Simulation summary

| Compound | Symmetry | System | expt. | Theory | Result |
|---|---|---|---|---|---|
| CoPt3 | No. 12 | spins 120° spiral | Co0.25Pt0.75 (Pm-3m): saturation moment per atom = 0.61 μB | DFT (LDA) | net moment 0.0 μB/atom |
| Ga2Zn2O5 | P-3m1 | - | - | GW (G0W0 from PBE) | calculated smallest direct gap 3.023 eV |